Calculated properties

tetragonal Pb₂RhRuSc₄ (P4/mmm) / r2SCAN / K0 87 GPa
Nd12Pt7In (I4/mcm) / r2SCAN / K0 72 GPa
tetragonal AlCo₄FeMnSi (P4/mmm) / r2SCAN / K0 221 GPa
monoclinic Pt₂AgSeS₂ (C2/m) / r2SCAN+rVV10 / K0 76 GPa
orthorhombic Zr₂LaN₃ (Immm) / PBEsol / K0 185 GPa
triclinic SbPS₄ (P1̄) / r2SCAN+rVV10 / K0 16 GPa
monoclinic Co₂O₃ (C2/m) / r2SCAN+U+rVV10 / K0 97 GPa
rhombohedral ordered Ba₀.₂Sr₀.₈O (R3̄m) / r2SCAN / K0 87 GPa
monoclinic Ti₆Cu₂O₁₃ (C2/m) / r2SCAN / K0 175 GPa
orthorhombic Ni₃Co₂P₃ (Pbam) / r2SCAN / K0 190 GPa
orthorhombic Nb₂N₃ (Immm) / r2SCAN / K0 263 GPa; vs measured: Nb2N3 (Pnma): bulk modulus 300 GPa (compression in a diamond anvil cell)
monoclinic Bi₈Rh₅ (C2/m) / r2SCAN+rVV10 / K0 84 GPa
cubic Ni₁₆Dy₆Si₇ (Fm3̄m) / r2SCAN / K0 130 GPa
Cs2SrF4 (Cmce) / r2SCAN+rVV10 / K0 36 GPa
monoclinic BiSrO₃ / r2SCAN / K0 122 GPa
monoclinic Pt₅Pd (C2/m) / r2SCAN / K0 248 GPa